In the lab, Au (Fm-3m) shows a = 4.079 Å (face-centred cubic, X-ray diffraction) and a density of 19.3 g/cm³ (pure).
Task: estimate the DFT (PBEsol) result for fcc gold.
Answer: lattice parameter a 4.083 Å, calculated density 19.22 g/cm³ and average nearest-neighbour interatomic distance 2.887 Å

Task: estimate the PBE0 result for Sc2Ge2Te5 (P-3m1).
Answer: calculated bandgap energy 1.76 eV

Task: estimate the DFT (PBEsol) result for Na₃NbO₈ (I-42m, No. 121).
Answer: lowest optical phonon frequency at Γ (imaginary shown as negative) -58.48 cm-1, mean electronic dielectric constant ε∞ 2.908, mean long-wavelength refractive index 1.705 and linear birefringence (e-ray index minus o-ray index) 0.048

Task: estimate the DFT (PBEsol) result for Nb2AsP3 (Cm).
Answer: V/N 16.2 A^3/atom

Q: What does DFT-LDA give for bütschliite C₂CaK₂O₆ (-1% biaxial strain in the (0001) plane)?
A: The strain energy is 1.171 meV atom⁻¹ and the avg. in-plane stress (+ = tension) is -1.454 GPa.

Q: What does DFT (PBE) give for Ga₂SeTe₃Tl₂ (Pma2, No. 28) (remark: doubtful)?
A: The average electron effective mass is 0.50 m_e.

Task: estimate the DFT (PBEsol) result for C₅Nb₅Ti (Cm, No. 8).
Answer: ΔEf -0.78 eV atom⁻¹

Q: What does r2SCAN meta-GGA give for Ge2SSe (P4/nmm)?
A: The V/N is 22.5 A^3/atom.

Measurements on NbN (phase not stated) find a formation enthalpy of -56.2 kcal/mol (298 K).
Task: estimate the DFT (PBE) result for niobium nitride (NbN) (Fm-3m, No. 225).
Answer: ΔEf -0.99 eV atom⁻¹

Q: What does DFT (PBEsol) give for Hf₂InKO₆ (I-42m, No. 121) (at 4 GPa)?
A: The V/N is 12.5 A^3/atom.

Q: What does DFT (PBEsol) give for BaCuF4 (Cmc21) (+1% uniaxial strain along [100])?
A: The average DOS within approximately ±0.4 eV of the Fermi level is 0.317 states/eV per atom and the strain energy is 0.330 meV atom⁻¹.

Task: estimate the WC result for spinel CdCr2Se4 (Fd-3m) (-1% uniaxial strain along [111]).
Answer: maximum local spin moment 3.232 Bohr magnetons

Q: What does PW91 give for Ga₇Pt₃ (Im-3m, No. 229) (remark: doubtful)?
A: The average DOS within approximately ±0.4 eV of the Fermi level is 0.278 states/eV per atom.

Task: estimate the MACE-MPA-0+D3(BJ) (machine-learned potential) result for S₂Se₂TiZr (P3m1, No. 156) (-3% biaxial strain in the (0001) plane) (remark: without LO-TO splitting).
Answer: highest-frequency Γ mode without LO–TO splitting 340 cm-1

Q: What does SevenNet-0 (machine-learned potential) give for GaInSb₂ (P4/mmm, No. 123)?
A: The ΔEf is 0.07 eV atom⁻¹.

Task: estimate the DFT (PBEsol) result for CoFeMn₂ (Immm, No. 71) (+2.4% biaxial strain in the (001) plane, other dimensions held) (remark: doubtful).
Answer: average DOS within approximately ±0.2 eV of the Fermi level 1.333 states/eV per atom, ⟨vF⟩ 2.281 10⁵ m/s, maximum local spin moment 2.177 Bohr magnetons and strain energy 18.83 meV atom⁻¹

Q: What does PBE+D3 give for Cd₃S₄Zn (P-43m, No. 215)?
A: The average electron effective mass is 0.14 m_e.

Task: estimate the WC result for Co₆MoW (P-6m2, No. 187).
Answer: net spin moment 0.15 Bohr magnetons per atom

Task: estimate the revPBE result for GdPd3B (Pm-3m).
Answer: average DOS within approximately ±0.2 eV of the Fermi level 0.692 states/eV per atom, spin polarization P close to the Fermi level -2.62 % and maximum local spin moment 7.057 Bohr magnetons

In the lab, unstrained PtSi (Pnma) shows a volume of 14.79 Å³/atom (diffraction).
Task: estimate the revPBE result for orthorhombic platinum silicide (+3% uniaxial strain along [001]).
Answer: V/N 15.8 A^3/atom

Q: What does DFT (PBEsol) give for C₃NTi₄ (Pm-3m, No. 221) (on the lattice of Zr4C3N)?
A: The average DOS within approximately ±0.2 eV of the Fermi level is 0.292 states/eV per atom.

Task: estimate the DFT (PBE) result for KLaRu2O6 (P4/mmm).
Answer: lattice parameter a 4.005 Å, c lattice constant 7.733 Å, calculated density 6.375 g/cm³, average nearest-neighbour interatomic distance 2.118 Å, shortest center-to-vertex distance in the O coordination polyhedron 1.881 Å and longest center-to-vertex distance in the O coordination polyhedron 2.022 Å

Task: estimate the PET-OMat-S (machine-learned potential) result for Li₃SbTe₄ (Pm-3m, No. 221).
Answer: V/N 26.7 A^3/atom

Task: estimate the DFT (PBE) result for Hf₂O₈SiZr (I-4m2, No. 119).
Answer: reciprocal of the direction-averaged inverse hole effective mass 2.707 m_e

Q: What does HSE06 hybrid DFT give for a sheet of VReS4?
A: The electron affinity χ is 4.43 eV.

Q: What does DFT (PBEsol) give for Ge3Si (P-4m2)?
A: The arithmetic mean of the Voigt and Reuss shear moduli is 52.80 GPa, the isotropic Young's modulus in the Voigt–Reuss–Hill (VRH) scheme is 128.0 GPa, the C11 is 151.7 GPa, the C12 is 23.14 GPa and the C13 is 47.91 GPa.

Task: estimate the PBE+D3 result for B2 LaMg (Pm-3m, No. 221).
Answer: average DOS within approximately ±0.2 eV of the Fermi level 1.014 states/eV per atom and ⟨vF⟩ 3.731 10⁵ m/s

Task: estimate the DFT (PBE) result for PZT 50/50 (Pb₂ZrTiO₆) (I4mm, No. 107) (-1.6% biaxial strain in the (001) plane).
Answer: calculated bandgap energy 2.24 eV

Experiment gives NbC (Fm-3m) a volume of 11.16 Å³/atom (diffraction).
Task: estimate the r2SCAN meta-GGA result for rock-salt niobium carbide.
Answer: V/N 11.2 A^3/atom

Task: estimate the DFT (PBE) result for NNbTa (Cm, No. 8) (-1.6% biaxial strain in the (001) plane).
Answer: V/N 13.3 A^3/atom

Task: estimate the DFT (PBEsol) result for CMgSeSi (R3m, No. 160) (on the lattice of MgGeCSe).
Answer: lowest optical phonon frequency at Γ (imaginary shown as negative) 104.5 cm-1

Q: What does DFT (PBEsol) give for Al2ScInN4 (P2/m) (remark: doubtful)?
A: The reciprocal of the direction-averaged inverse hole effective mass is 0.550 m_e.